DFT results

Within r²SCAN, SrTa2O6 (P-31m) is found to have an average volume per atom of 14.4 Å3/atom. In experiments on SrTa2O6 (Pnma), the volume is 13.12 Å³/atom (diffraction).
Within r2SCAN+rVV10, AlCl4I3 (Pmn2_1) is found to have an average volume per atom of 35.0 Å3/atom.
ScRuZn intermetallic (I4mm) was studied in r²SCAN, where its average volume per atom equals 15.8 Å3/atom.
Within r2SCAN+U, silver copper mercury fluoride (Ag2CuHgF6) (P2_1/c) is found to have an average volume per atom of 14.0 Å3/atom.